DFT results

Formula; Space group; System; Method; Remark; Result; experiment
TaNbW2Co8; P3m1; -4.5% uniaxial strain along [1-100], other dimensions held; HISS+SOC; -; density of states within about 0.4 eV of the Fermi level 0.616 states/eV per atom; -
YScIn2N4; No. 160; -; TM; doubtful: it includes the strain energy of another functional's geometry; formation energy -0.90 eV/atom; -
Hf6CrSn2; No. 189; -; MACE-MPA-0 (machine-learned potential); -; "elastic constant C44 72.78 GPa; Poisson's ratio (Hill average) 0.292; longitudinal speed of sound in a polycrystal 3.749 km/s; transverse speed of sound in a polycrystal 2.033 km/s; elastic Debye temperature 245.3 K"; -
MgHg2SSe2; Cmc21; -; DFT (PBEsol); -; "lattice constant a 12.68 Å; lattice constant b 7.308 Å; lattice constant c 6.920 Å; density 6.376 g/cm³; mean distance to the nearest neighbour 2.527 Å"; -
Mn2CoPtNi2; No. 99; -; PET-OMat-S (machine-learned potential); -; "shear modulus (Hill average) 44.67 GPa; Young's modulus (Hill average) 124.2 GPa; elastic constant C11 215.8 GPa; elastic constant C12 171.3 GPa; elastic constant C13 183.3 GPa; elastic constant C33 188.2 GPa"; -
YNiIn; C2/m; -; r2SCAN+rVV10; -; density of states within about 0.2 eV of the Fermi level 0.608 states/eV per atom; -
VReSe3Te; No. 6; -; rev-vdW-DF2; -; volume 21.4 Å³/atom; -
Co2Pt2Cu3; No. 160; -; DFT (r2SCAN); -; "density of states within about 0.2 eV of the Fermi level 0.621 states/eV per atom; spin polarisation near the Fermi level -49.24 %; largest spin moment on one atom 2.011 μB"; -
quartz (SiO2); No. 154; -; MVS; doubtful; hole mass (harmonic mean over directions) 3.590 m_e; -
Au2CdSiSe4; No. 121; -; DFT (PBEsol); -; volume 24.8 Å³/atom; -
Mo3GeSi5; I4mm; +2% biaxial strain in the (110) plane; DFT (PBEsol); -; volume 14.0 Å³/atom; -
NiAg2CuO4; No. 10; under biaxial strain of -0.5% in the (001) plane; DFT (r2SCAN); -; "density of states within about 0.2 eV of the Fermi level 0.281 states/eV per atom; spin polarisation near the Fermi level 7.42 %; largest spin moment on one atom 0.867 μB; energy relative to the unstrained cell 0.613 meV/atom; mean in-plane stress, positive in tension -1.413 GPa"; -
C28H18N2O2; P21/c; -; HSE06+D3(BJ); -; calculated band gap 1.14 eV; C28H18N2O2 (P21/c): optical gap = 1.7 eV (film, UV-vis absorption edge)
CsIrS2; No. 194; -; WC; -; electron effective mass 0.38 m_e; -
Sr4Hf4O11; Amm2; -; DFT (r2SCAN); -; "density 7.584 g/cm³; mean distance to the nearest neighbour 2.176 Å; lattice constant a 8.255 Å; lattice constant b 8.090 Å; lattice constant c 8.133 Å; mean distance from the Hf site to its first shell of neighbours 2.065 Å"; -
C10H7Sb3; No. 2; -; rVV10; -; bulk modulus 11 GPa; -
Cu2CdSiTe4; Ama2; +4.5% shear strain between [100] and [010]; hybrid DFT (HSE06); -; electron effective mass 0.19 m_e; -
CrTi3P4; No. 10; -; DFT (PBEsol); not the ground state; magnetic moment 0.25 μB/atom; -
Ca4MgTe5; No. 166; at 1.5 GPa; DFT (PBEsol); -; electron effective mass 0.35 m_e; -
CdCN2; R-3m; -; DFT (r2SCAN); doubtful; hole mass (harmonic mean over directions) 0.858 m_e; -
Fe6C3N2; R-3m; at 4 GPa; r2SCAN+rVV10; -; density of states within about 0.4 eV of the Fermi level 0.749 states/eV per atom; -
YNi2Mg3; No. 191; -; HSE03; -; calculated band gap 0.00 eV; -
ScAuAl; No. 190; under biaxial strain of +1.6% in the (10-10) plane; hybrid DFT (HSE06); -; calculated band gap 0.00 eV; -
BiAsTe; No. 62; -; v2-sregTM; doubtful; electron effective mass 0.39 m_e; -
Hf4Ni4BiSb3; Fmm2; -; r2SCAN+D3(BJ); -; formation energy -0.43 eV/atom; -
CuAlSTe; No. 25; -; MACE-MPA-0 (machine-learned potential); -; energy relative to the I212121 order -6.969 meV/atom; -
CaSn2S3; No. 164; -; HISS; -; "elastic constant C13 45.01 GPa; elastic constant C33 98.94 GPa; elastic constant C44 47.95 GPa; Poisson's ratio (Hill average) 0.257; longitudinal speed of sound in a polycrystal 5.078 km/s; transverse speed of sound in a polycrystal 2.903 km/s"; -
C9H8BrNTe; No. 2; -; DFT-LDA; -; electron effective mass 1.58 m_e; -
ZnRhTe; No. 216; -; DFT (r2SCAN); -; volume 19.2 Å³/atom; -
In3Ga5Se5S3; No. 156; under biaxial strain of +0.75% in the (0001) plane; r2SCAN+D3(BJ); -; strain normal to the (0001) plane -0.519 %; -
RuFeP2; P21/m; +1% biaxial strain in the (001) plane, other dimensions held; DFT (PBEsol); -; "mean distance to the nearest neighbour 2.270 Å; shortest distance from Ru to its first shell of neighbours 2.357 Å; longest distance from Ru to its first shell of neighbours 2.490 Å"; -
Ba2Au4InSi3; No. 115; -; DFT-LDA; -; volume 21.3 Å³/atom; -